r2SCAN run on iron(II) oxide in C2/m finished: cell volume per atom = 9.6 Å3/atom [experimental value: FeO (R-3m): volume = 10.04 Å³/atom (12 K, diffraction)]
r2SCAN run on Pd3Ni3Si2B in P-62m finished: cell volume per atom = 11.6 Å3/atom
r2SCAN run on Ta13Ge2 in Pnnm, no spin finished: cell volume per atom = 17.7 Å3/atom
r2SCAN run on intermetallic MgHfAl in Pmmn finished: cell volume per atom = 20.0 Å3/atom
r²SCAN+rVV10 run on ZnInPTe in R3m finished: cell volume per atom = 26.7 Å3/atom
r²SCAN+U run on cobalt dioxide in I-42d finished: cell volume per atom = 19.1 Å3/atom [experimental value: CoO2 (Cm): volume = 10.12 Å³/atom (diffraction)]
r2SCAN run on Cu5InO4 (copper indium oxide) in P2/c finished: cell volume per atom = 12.7 Å3/atom
r2SCAN run on Sr4Mo3O10 (strontium molybdenum oxide) in I4/mmm finished: cell volume per atom = 13.3 Å3/atom